Computed values

DFT-PBEsol run on tetragonal Ta2WMo (space group P4mm) finished: orientation-averaged ρλ product = 7.186 10⁻¹⁶ Ω m², basal-plane resistivity scaling figure of merit (ρ_0λ) = 6.948 10⁻¹⁶ Ω m², c-axis resistivity scaling figure of merit (ρ_0λ) = 7.714 10⁻¹⁶ Ω m², polycrystalline Poisson's ratio ν (Hill average) = 0.314, polycrystalline longitudinal sound velocity = 4.944 km s⁻¹, transverse wave speed c_T in a polycrystalline solid = 2.574 km s⁻¹
MACE-MPA-0 (machine-learned potential) run on YZnAsO (space group R-3m) finished: volume per atom = 18 Å³/atom
DFT-PBEsol run on trigonal Al2B (space group P-3m1) finished: volume per atom = 13 Å³/atom
optB86b-vdW run on orthorhombic ReNi2 (space group Cmcm) finished: average DOS within approximately ±0.2 eV of the Fermi level = 0.770 states/eV per atom
DFT-HSE06 run on AgInS2 (space group P-4m2) finished: volume per atom = 25 Å³/atom; vs experimental value: AgInS2 (R-3m): volume 19.76 Å³/atom (diffraction)
HISS run on orthorhombic FrPdS2 (space group Cmcm) finished: volume per atom = 38 Å³/atom
DFT-HSE06 run on tetragonal BaSiN2 (space group I-42d), (110) biaxial strain, ε = +0.8% (remark: without LO-TO splitting) finished: highest phonon wavenumber at q = 0 (without LO–TO splitting) = 1000 cm⁻¹
DFT-HSE06 run on orthorhombic InBP2 (space group Pmc21), lattice fixed to that of GaBP2 finished: calculated band gap = 0.5 eV